{"formula": "1T-SnSe₂", "sg": "P-3m1, #164", "case": "lithium replacing tin, 1 in 9", "xc": "rev-vdW-DF2", "ΔE_sub [eV]": 0.9}
{"formula": "W₃Mo", "sg": "P4/mmm, #123", "case": "neutral antisite molybdenum on the tungsten sublattice (next to 4 Mo and 4 W), 32-atom cell, W-rich", "xc": "hybrid DFT (HSE06)", "remark": "doubtful: it includes the strain energy of another functional's geometry", "formation energy E_f [eV]": 0.0}
{"formula": "GeSe", "sg": "R-3m, #166", "case": "two-dimensional (2D) nanosheet, 1 layer", "xc": "WC", "calculated minimum direct band gap [eV]": 2.441, "observed": "GeSe (Pnma): smallest direct gap = 1.52 eV (nanostructure, 4 layers, diffuse reflectance)"}
{"formula": "Li₂Sr₂AsP", "sg": "Pmc2₁, #26", "xc": "PET-OMAD-S (machine-learned potential)", "shear sound speed (polycrystalline) [km s⁻¹]": 2.762, "θD^el [K]": 325.8}
{"formula": "VPd₃", "case": "(111)-oriented film, about 11 Å thick, with Zn for the outermost Pd", "xc": "DFT (PBEsol)", "magnetic moment per atom [Bohr magnetons per atom]": 0.5}
{"formula": "K₃WO₃F₃", "sg": "R3, #146", "case": "neutral oxygen vacancy, 30-atom cell, from the pure elements", "xc": "hybrid DFT (HSE06)", "remark": "doubtful: it includes the strain energy of another functional's geometry", "formation energy E_f [eV]": 5.2}
{"formula": "In₂PSb(010) slab", "sg": "P2₁/m, #11", "case": "11.0 Å film", "xc": "DFT (LDA)", "calculated band gap [eV]": 0.0}
{"formula": "In₄BN₂As₃", "sg": "Cm, #8", "xc": "DFT (PBEsol)", "a [Å]": 6.530, "lattice parameter b [Å]": 3.761, "cell length c [Å]": 16.28, "density ρ [g cm⁻³]": 6.058, "average distance from each atom to its closest neighbor [Å]": 2.174, "mean shortest distance from In to any other atom [Å]": 2.304}
{"formula": "Nb₈Al", "sg": "Fmmm, #69", "case": "neutral antisite niobium on the aluminum sublattice, 36-atom cell", "xc": "r²SCAN+SOC", "density of states N(E) averaged over approximately EF ± 0.4 eV [states/eV per atom]": 1.089}
{"formula": "Rh2ZnIn2", "sg": "P4/mbm", "case": "(100) surface, 13.0 Å film", "xc": "DFT (PBEsol)", "density of states N(E) averaged over approximately EF ± 0.2 eV [states/eV per atom]": 0.477}
{"formula": "ScIn3Zn2N2", "sg": "Amm2", "xc": "DFT (PBEsol)", "volume per atom [A^3/atom]": 17}
{"formula": "Co₂PtCu₅", "sg": "Cmmm, #65", "xc": "PBEsol+DMFT", "largest local d moment surviving at long times in the paramagnet [Bohr magnetons]": 1.619, "largest unscreened (instantaneous) d-shell local moment [Bohr magnetons]": 1.833}
{"formula": "PdAuCu2Sn2", "sg": "Imma", "xc": "DFT (r2SCAN)", "volume per atom [A^3/atom]": 17}
{"formula": "Mg3Rh2Zn4", "sg": "C2/m", "case": "(100) surface, 12.5 Å film", "xc": "r²SCAN+SOC", "calculated band gap [eV]": 0.0}
{"formula": "Pd₃Pt₃AlIn", "sg": "C2/m, #12", "xc": "optB88-vdW", "B0 [GPa]": 181}
{"formula": "Y₃PbGeSi₂", "sg": "P-1, #2", "xc": "DFT (r2SCAN)", "density of states N(E) averaged over approximately EF ± 0.4 eV [states/eV per atom]": 0.418, "energy relative to the composition-weighted average of Y₃Ge₂Si₂ and Y₃Pb₂Si₂ in their C2/m forms [meV per atom]": 20.34}